DFT results

compound; space group; case; functional; result; experiment
Ag₂GaTlO₄; P3̄m1, trigonal; -; DFT-PBEsol; formation energy from the elements -0.84 eV atom⁻¹; -
delafossite silver aluminium oxide; R3̄m, rhombohedral; at a pressure of 3 GPa; DFT-r2SCAN; "a 2.861 angstrom; c-axis length 18.31 angstrom; calculated density 6.404 g/cm^3; average nearest-neighbor distance 1.955 angstrom; d_min(Al–first shell) 1.907 angstrom; maximum distance from Al to its first-shell neighbors 1.907 angstrom"; AgAlO2 (3-layer polytype, R-3m) at ambient pressure: a = 2.89, c = 18.27 Å (powder)